DFT results

With DFT-HSE06, we obtain for W2Ru7Co [P3m1, trigonal] (under +2.25% shear between [1-100] and [0001]) (remark: doubtful: the cells may be in different spin or electronic states, so their differences needn't come from the stated change) a density of states within about 0.2 eV of the Fermi level of 0.666 states/eV per atom, a spin polarisation near the Fermi level of 0.85 % and a largest spin moment on one atom of 1.926 μB.
With DFT-r2SCAN, we obtain for wolframite-type InNbO4 (-0.8% uniaxial strain parallel to [100]) a lattice constant a of 4.823 Å, a lattice constant b of 5.825 Å, a lattice constant c of 5.172 Å, a density of 6.211 g/cm³, a mean distance to the nearest neighbour of 1.955 Å and a shortest distance from In to its first shell of neighbours of 2.118 Å. When InNbO4 (P2/c) is measured, a = 4.836, b = 5.771, c = 5.144 Å (powder X-ray diffraction, on the paper's own axes).
With DFT-PBEsol, we obtain for beta-FeSi2 a calculated band gap of 0.7 eV. In the lab, it shows a band gap of 0.89 eV (β, direct, optical absorption).
With r2SCAN+D3(BJ), we obtain for C7H8S [P21, monoclinic] (at p = 6 GPa) a calculated band gap of 3.5 eV.
Calculations on C3H5AuClN [P21/m, monoclinic] (at p = 4 GPa) with HSE06+D3 yield a longest distance from C to its first shell of neighbours of 1.151 Å and a change in volume of -20.06 %.
Calculations on ZnGa2GeO6 [R3] with DFT-r2SCAN yield a volume of 10 Å³/atom.
With DFT-PBEsol, we obtain for La2FeNiO6 [R-3, rhombohedral] (remark: doubtful: the cells may be in different spin or electronic states, so their differences needn't come from the stated change) a largest spin moment on one atom of 2.155 μB.
Calculations on Fe2Rh5Pt [I4/mmm, tetragonal] (+1.5% (001) biaxial strain) with PBEsol+DMFT yield a largest lasting moment of a d shell in the paramagnet of 2.690 μB and a largest instantaneous moment of a d shell of 2.917 μB.
With PET-MAD-S 1.6+D3(BJ) (machine-learned potential), we obtain for BiSb3S2Se2Te2 [Pm, monoclinic] (-3.6% uniaxial strain parallel to [100]) an energy relative to the unstrained cell of 5.857 meV/atom and a uniaxial stress, positive in tension of -1.767 GPa.
Calculations on MgPbP2 [I-42d, tetragonal] (+2.4% uniaxial strain parallel to [001]) with DFT-PBEsol yield a hole mass (harmonic mean over directions) of 0.133 m_e, a median energy of the optical transitions of 2.492 eV, an energy relative to the unstrained cell of 1.868 meV/atom and a uniaxial stress, positive in tension of 0.994 GPa.
With DFT-r2SCAN, we obtain for K2Pb2AsP [R3m, rhombohedral] a hole mass (harmonic mean over directions) of 0.460 m_e.
With DFT-r2SCAN, we obtain for Mo2AuSe4 [Fd-3m, cubic] (in the Cr2AuSe4 lattice) a density of states within about 0.4 eV of the Fermi level of 0.423 states/eV per atom, a spin polarisation near the Fermi level of 73.02 %, a shear modulus (Hill average) of 10.94 GPa, a Young's modulus (Hill average) of 31.82 GPa, an elastic constant C11 of 121.8 GPa and an elastic constant C12 of 113.4 GPa.
Calculations on In4GaP3As2 [Imm2, orthorhombic] with DFT-r2SCAN yield a volume of 26 Å³/atom.
With rev-vdW-DF2, we obtain for V5MoRu4 [P4/mmm, tetragonal] a density of states within about 0.2 eV of the Fermi level of 1.256 states/eV per atom.
Calculations on BaLiSi [P63/mmc] with MACE-MPA-0 (machine-learned potential) (remark: without LO-TO splitting) yield a highest zone-center phonon frequency of 289 cm-1.
With DFT-PBEsol, we obtain for Pt6HfGe4 [P-6m2] a density of states within about 0.4 eV of the Fermi level of 0.337 states/eV per atom, a shear modulus (Hill average) of 35.10 GPa, a Young's modulus (Hill average) of 98.77 GPa, an elastic constant C11 of 211.6 GPa, an elastic constant C12 of 135.0 GPa and an elastic constant C13 of 176.8 GPa.